Simulation summary

Task: estimate the LDA result for Mn4Al11 in P-1, triclinic (+3.6% biaxial (100) strain at constant perpendicular cell length) (remark: doubtful).
Answer: magnetic moment 0.2 μB per atom

Q: What does WC give for Ti2Nb3CrN6 in P3m1 (-1% uniaxial strain along [11-20])?
A: The magnetic moment is 0.2 μB per atom.

Task: estimate the PBE result for CrFeCuIn in P4mm, tetragonal (at a pressure of 8 GPa) (remark: not the ground state).
Answer: magnetic moment 1.1 μB per atom

Task: estimate the LDA result for MnBi2P2I2 in R-3m, rhombohedral (-1% equibiaxial strain in (0001)).
Answer: magnetic moment 0.7 μB per atom

Q: What does WC give for Fe2PtNi in Pmmm, orthorhombic (-0.8% equibiaxial strain in (010))?
A: The magnetic moment is 1.6 μB per atom.

Task: estimate the r²SCAN result for Fe2NiP2O8 in P21/c, monoclinic.
Answer: magnetic moment 0.0 μB per atom

Task: estimate the LDA result for NiFe in R-3m, rhombohedral.
Answer: magnetic moment 1.5 μB per atom
Experiment gives NiFe (alloy, Fm-3m) a saturation moment per atom of 1.64 μB (magnetic induction).

Task: estimate the PBE result for TiVO4 in Cmmm.
Answer: magnetic moment 0.2 μB per atom